Simulation summary

crystal	symmetry	system	measured	functional	remark	result
MgSiN2	R3m	-	MgSiN2 (Pna21): shear modulus 113 GPa (powder), Young's modulus 281 GPa (powder)	PBEsol	-	Hill shear modulus 81.45 GPa; Young's modulus (Voigt–Reuss–Hill average) 208.8 GPa; elastic modulus C11 309.6 GPa; elastic modulus C12 106.3 GPa; elastic modulus C13 62.06 GPa
magnesium metagermanate	R-3, #148	lattice fixed to that of MgTiO3	-	PET-OMat-S (machine-learned potential)	-	Hill shear modulus 78.11 GPa; Young's modulus (Voigt–Reuss–Hill average) 195.8 GPa; elastic modulus C11 285.4 GPa; elastic modulus C12 98.40 GPa; elastic modulus C13 52.92 GPa; elastic modulus C33 227.7 GPa
intermetallic Mg2Al5	C2/m, #12	-	-	PET-OMAD-S (machine-learned potential)	-	Hill shear modulus 26.98 GPa; Young's modulus (Voigt–Reuss–Hill average) 70.52 GPa
cadmium bismuth bromide (Cd2BiBr)	P3m1, #156	-	-	SevenNet-0 (machine-learned potential)	-	Hill shear modulus 7.16 GPa; Young's modulus (Voigt–Reuss–Hill average) 20.06 GPa; elastic modulus C11 45.11 GPa; elastic modulus C12 35.61 GPa; elastic modulus C13 24.39 GPa; elastic modulus C33 46.94 GPa
intermetallic Sr2CoAg	P4/mmm, #123	-	-	PET-OMat-S (machine-learned potential)	-	Hill shear modulus 14.74 GPa; Young's modulus (Voigt–Reuss–Hill average) 37.34 GPa; elastic modulus C11 47.02 GPa; elastic modulus C12 12.89 GPa; elastic modulus C13 18.65 GPa; elastic modulus C33 45.92 GPa
TiCuAl2	P4/mmm	on the lattice of CoCuAl2	-	SevenNet-0 (machine-learned potential)	doubtful: it relaxed to a cell whose proportions differ from the given one's by over 8%	Hill shear modulus 57.88 GPa; Young's modulus (Voigt–Reuss–Hill average) 160.1 GPa; elastic modulus C11 354.2 GPa; elastic modulus C12 171.3 GPa; elastic modulus C13 222.3 GPa; elastic modulus C33 217.8 GPa
YAlN2	P3m1	-	-	PET-OMat-S+D3(BJ) (machine-learned potential)	-	Hill shear modulus 28.97 GPa; Young's modulus (Voigt–Reuss–Hill average) 80.69 GPa; elastic modulus C11 174.5 GPa; elastic modulus C12 82.85 GPa; elastic modulus C13 102.9 GPa; elastic modulus C33 211.8 GPa
germanium nitride	I-43d, #220	-	Ge3N4 (γ, spinel, Fd-3m): shear modulus 141 GPa (nanoindentation)	SevenNet-l3i5 (machine-learned potential)	-	Hill shear modulus 98.91 GPa; Young's modulus (Voigt–Reuss–Hill average) 251.2 GPa; E − E(P63/m) 58.48 meV/atom
ordered In0.6Ga0.2Sc0.2N	R3m, #160	-	-	PET-OMat-S (machine-learned potential)	-	Hill shear modulus 55.31 GPa; Young's modulus (Voigt–Reuss–Hill average) 145.1 GPa; elastic modulus C11 214.4 GPa; elastic modulus C12 89.19 GPa; elastic modulus C13 74.77 GPa; elastic modulus C33 247.3 GPa
zinc tin oxide (Zn6SnO8)	Fm-3m, #225	-	-	SevenNet-l3i5 (machine-learned potential)	-	Hill shear modulus 48.97 GPa; Young's modulus (Voigt–Reuss–Hill average) 131.5 GPa; elastic modulus C11 181.1 GPa; elastic modulus C12 117.7 GPa; elastic modulus C44 65.53 GPa; Poisson's ratio ν_H in the Hill approximation 0.342
intermetallic NaLaPt10	P6/mmm, #191	-	-	PET-OMat-S (machine-learned potential)	-	Hill shear modulus 68.05 GPa; Young's modulus (Voigt–Reuss–Hill average) 179.5 GPa; elastic modulus C11 225.5 GPa; elastic modulus C12 113.2 GPa; elastic modulus C13 123.9 GPa; elastic modulus C33 345.6 GPa
hafnium indium nitride (Hf3InN4)	Pm-3m, #221	-	-	PET-OMAD-S (machine-learned potential)	-	Hill shear modulus 129.2 GPa; Young's modulus (Voigt–Reuss–Hill average) 326.3 GPa; elastic modulus C11 466.5 GPa; elastic modulus C12 110.9 GPa; elastic modulus C44 104.1 GPa; Poisson's ratio ν_H in the Hill approximation 0.263
Hg8S5Se3	P3m1	-	-	Stillinger-Weber (force field)	-	Hill shear modulus 21.98 GPa; Young's modulus (Voigt–Reuss–Hill average) 58.92 GPa; elastic modulus C11 92.84 GPa; elastic modulus C12 48.58 GPa; elastic modulus C13 43.72 GPa; elastic modulus C33 96.81 GPa
L12 trinickel silicide	-	lattice fixed to that of Ni3Ge	unstrained Ni3Si (Pm-3m): Young's modulus 139.3 GPa	PET-OMat-S (machine-learned potential)	-	Hill shear modulus 87.59 GPa; Young's modulus (Voigt–Reuss–Hill average) 222.1 GPa; elastic modulus C11 249.0 GPa; elastic modulus C12 114.4 GPa; elastic modulus C44 104.5 GPa; Poisson's ratio ν_H in the Hill approximation 0.268
InAl3S6	Cm	-	-	MACE-MPA-0 (machine-learned potential)	-	Hill shear modulus 29.99 GPa; Young's modulus (Voigt–Reuss–Hill average) 78.88 GPa; Poisson's ratio ν_H in the Hill approximation 0.315; isotropic aggregate V_P 5.957 km s⁻¹; polycrystalline transverse sound velocity 3.095 km s⁻¹; θ_D from elastic constants 376.3 K
calcium hafnium oxide (Ca4HfO6)	R-3c, #167	-	-	SevenNet-0 (machine-learned potential)	-	Hill shear modulus 37.44 GPa; Young's modulus (Voigt–Reuss–Hill average) 98.11 GPa; elastic modulus C11 119.2 GPa; elastic modulus C12 68.21 GPa; elastic modulus C13 47.39 GPa; elastic modulus C33 227.5 GPa
copper zinc oxide (CuZnO2)	P3m1, #156	-	-	MACE-MPA-0 (machine-learned potential)	-	Hill shear modulus 24.02 GPa; Young's modulus (Voigt–Reuss–Hill average) 67.78 GPa; elastic modulus C11 167.0 GPa; elastic modulus C12 123.6 GPa; elastic modulus C13 96.82 GPa; elastic modulus C33 172.1 GPa
ordered SnS1.6Se0.4	P3m1, #156	-	-	MACE-MPA-0+D3(BJ) (machine-learned potential)	-	Hill shear modulus 23.07 GPa; Young's modulus (Voigt–Reuss–Hill average) 57.57 GPa; elastic modulus C11 127.9 GPa; elastic modulus C12 43.45 GPa; elastic modulus C13 10.15 GPa; elastic modulus C33 36.07 GPa
tin zinc hafnium oxide (SnZn3Hf4O12)	Im-3, #204	-	-	MACE-MPA-0 (machine-learned potential)	-	Hill shear modulus 80.09 GPa; Young's modulus (Voigt–Reuss–Hill average) 210.7 GPa; elastic modulus C11 346.3 GPa; elastic modulus C12 111.6 GPa; elastic modulus C44 61.76 GPa; Poisson's ratio ν_H in the Hill approximation 0.315
rock-salt scandium nitride	Fm-3m, #225	-	-	PET-OMAD-S (machine-learned potential)	-	Hill shear modulus 162.2 GPa; Young's modulus (Voigt–Reuss–Hill average) 379.6 GPa; elastic modulus C11 404.2 GPa; elastic modulus C12 85.39 GPa; elastic modulus C44 164.2 GPa; Poisson's ratio ν_H in the Hill approximation 0.170
NbAs2	C2/m	started as C2	-	PBEsol	-	Hill shear modulus 98.71 GPa; Young's modulus (Voigt–Reuss–Hill average) 239.7 GPa; E − E(C2/m) 0.00 meV/atom
KLaNBr	R3m, #160	-	-	AM05	-	Hill shear modulus 21.43 GPa; Young's modulus (Voigt–Reuss–Hill average) 55.21 GPa; elastic modulus C11 82.91 GPa; elastic modulus C12 40.49 GPa; elastic modulus C13 19.92 GPa
ordered Al0.75In0.25N	Pm-3m, #221	-	-	LDA	-	Hill shear modulus 176.9 GPa; Young's modulus (Voigt–Reuss–Hill average) 428.7 GPa; elastic modulus C11 404.9 GPa; elastic modulus C12 169.0 GPa; elastic modulus C44 232.2 GPa
NbVN2	P-6	-	-	PET-OMat-S (machine-learned potential)	-	Hill shear modulus 220.6 GPa; Young's modulus (Voigt–Reuss–Hill average) 538.3 GPa; elastic modulus C11 597.5 GPa; elastic modulus C12 165.1 GPa; elastic modulus C13 149.8 GPa; elastic modulus C33 779.0 GPa
ordered Hf0.75Ti0.25O2	P-43m, #215	-	-	MACE-MPA-0+D3(BJ) (machine-learned potential)	-	Hill shear modulus 37.57 GPa; Young's modulus (Voigt–Reuss–Hill average) 106.9 GPa; elastic modulus C11 412.3 GPa; elastic modulus C12 140.4 GPa; elastic modulus C44 9.46 GPa; Poisson's ratio ν_H in the Hill approximation 0.423
Al7P4As3	R3m	-	-	GFN1-xTB (tight binding)	-	Hill shear modulus 33.96 GPa; Young's modulus (Voigt–Reuss–Hill average) 87.47 GPa; elastic modulus C11 122.5 GPa; elastic modulus C12 46.80 GPa; elastic modulus C13 37.73 GPa; elastic modulus C33 129.6 GPa
Al3P2As	P3m1, #156	-	-	GFN1-xTB (tight binding)	-	Hill shear modulus 34.53 GPa; Young's modulus (Voigt–Reuss–Hill average) 88.83 GPa; elastic modulus C11 123.6 GPa; elastic modulus C12 46.45 GPa; elastic modulus C13 38.02 GPa; elastic modulus C33 131.4 GPa
ordered Ga0.5Al0.5Sb	R3m, #160	-	-	PBEsol	-	Hill shear modulus 29.92 GPa; Young's modulus (Voigt–Reuss–Hill average) 75.50 GPa; elastic modulus C11 97.82 GPa; elastic modulus C12 32.86 GPa; elastic modulus C13 27.50 GPa
zinc platinum fluoride (ZnPtF6)	R-3, #148	-	-	PBE	-	Hill shear modulus 22.96 GPa; Young's modulus (Voigt–Reuss–Hill average) 55.88 GPa; elastic modulus C11 54.56 GPa; elastic modulus C12 5.15 GPa; elastic modulus C13 31.72 GPa
CuPt-ordered GaP0.5As0.5	-	-	-	PET-MAD-S 1.6 (machine-learned potential)	-	Hill shear modulus 44.58 GPa; Young's modulus (Voigt–Reuss–Hill average) 110.2 GPa; elastic modulus C11 137.2 GPa; elastic modulus C12 39.81 GPa; elastic modulus C13 31.43 GPa; elastic modulus C33 147.2 GPa
ordered In0.25Sc0.25Al0.5N	P-42m, #111	-	-	SevenNet-0 (machine-learned potential)	-	Hill shear modulus 70.35 GPa; Young's modulus (Voigt–Reuss–Hill average) 185.1 GPa; elastic modulus C11 217.4 GPa; elastic modulus C12 135.2 GPa; elastic modulus C13 140.7 GPa; elastic modulus C33 241.1 GPa
ordered Cd0.5Mg0.5F2	Cmmm, #65	-	-	PBEsol	-	Hill shear modulus 28.90 GPa; Young's modulus (Voigt–Reuss–Hill average) 78.54 GPa